Crystal; Space group; System; Method; Remark; Result; observed
W2Ir3Zn; P4/mmm, No. 123; Ga_{Zn} center, 1 out of 4; rev-vdW-DF2; doubtful: it includes the strain energy of another functional's geometry; substitutional energy -0.42 eV; -
LiInSe2; R-3m; -; PBEsol+D3; -; cell volume per atom 20.8 Å³ per atom; -
Ti3Bi; C2; -; GGA-PBEsol; -; N(E) within ~0.4 eV of EF 1.087 states/eV per atom; -
AlAsO4; Cmmm, No. 65; Cl_{O} center (next to 2 Al and 1 As), 1 out of 32; r²SCAN; -; substitutional energy 6.11 eV; -
V3Mo2Sn; Cmmm, No. 65; -; r²SCAN; -; "density ρ 8.459 g/cm3; mean nearest-neighbor separation 2.647 Å; unit cell dimension a 4.367 Å; b lattice parameter 12.95 Å; lattice parameter c 3.216 Å; Mo–neighbour distance averaged over the 8 closest atoms 2.680 Å"; -
CaGeO3 perovskite; Pnma, No. 62; -; r²SCAN; -; heat of formation -2.47 eV/atom; CaGeO3 (P-1): formation enthalpy = -1280 kJ/mol, or -2.66 eV/atom (298 K, thermochemical tables)
B2 TiRu; -; Na_{Ti} center, 1 out of 16; r²SCAN; -; "unit cell dimension a 3.070 Å; average distance from the dopant site to its 8 nearest neighbors 2.733 Å; change in cell volume per atom 0.275 %"; -
Pb3SeTe2; C2/c; (010) surface, 13.4 Å film; GGA-PBEsol; -; surface energy γ 0.34 J m⁻²; -
Rb2Te5; C2/m, No. 12; -; optB88-vdW; -; computed direct band gap 0.697 eV; -
Mg4ScSe5(001); I4/mmm, No. 139; film 13.7 angstroms in thickness; SOGGA; -; N(E) within ~0.2 eV of EF 0.275 states/eV per atom; -
CuMoO4-III; P-1; Sb substituting for Cu, 1 in 4; PBEsol+U; not the ground state; "net magnetic moment of the simulation cell (spin only) 0.000 μ_B; maximum local spin moment 0.000 μ_B"; -
Rh2Co8Pt; C2/m; -; HSE; doubtful: the run may have ended in a false, metastable or unconverged electronic or spin state; "N(E) within ~0.4 eV of EF 0.371 states/eV per atom; spin polarisation in the vicinity of the Fermi level -43.01 %; maximum local spin moment 2.233 μ_B"; -